* Mn2AlNbS6 (space group No. 146): PBEsol density of states within about 0.2 eV of the Fermi level 0.339 states/eV per atom, spin polarisation near the Fermi level -76.07 %, largest spin moment on one atom 3.748 μB
* Sb2SeTe2, sheet, -3% biaxial strain in its plane: PBEsol energy relative to the unstrained cell 15.15 meV/atom, mean in-plane stress, positive in tension -2.817 N/m
* HfPtSi (space group No. 216), +3% uniaxial strain along [001]: PBE volume 19.1 Å³ per atom [measured: unstrained HfPtSi (Pnma): volume = 15.91 Å³/atom (diffraction)]
* ZrSn4S10 (space group No. 164), -1.6% biaxial strain in the (0001) plane: PET-OMat-S+D3(BJ) (machine-learned potential) volume 22.0 Å³ per atom
* NiSb (space group No. 225): PBEsol formation energy -0.03 eV per atom [measured: NiSb (P63/mmc): formation enthalpy = -20 kcal/mol (298 K)]
* Ru2CuAl (space group No. 31), +4.5% biaxial strain in the (001) plane, other dimensions held: PBEsol density of states within about 0.2 eV of the Fermi level 1.025 states/eV per atom, energy relative to the unstrained cell 72.93 meV/atom, mean in-plane stress, positive in tension 17.94 GPa
* cubic BaTiO3 (space group No. 221), -3.6% uniaxial strain along [111]: PBEsol energy relative to the unstrained cell 16.30 meV/atom, uniaxial stress, positive in tension -11.78 GPa
* PbMg2SeTe2 (space group Imm2), +2% uniaxial strain along [010]: PBEsol volume 34.9 Å³ per atom
* RhCu3Al8 (space group No. 5), +2.4% biaxial strain in the (001) plane: optB88-vdW density of states within about 0.4 eV of the Fermi level 0.354 states/eV per atom
* Li3Mg3Ag2 (space group Amm2), +2% biaxial strain in the (001) plane: PBEsol longest distance from Mg to its first shell of neighbours 3.091 Å, strain normal to the (001) plane -1.378 %
* HfNbNO3 (space group No. 4): HSE06 theoretical smallest direct gap 3.855 eV
* TiNbO4 (space group No. 65): r2SCAN density of states within about 0.2 eV of the Fermi level 0.552 states/eV per atom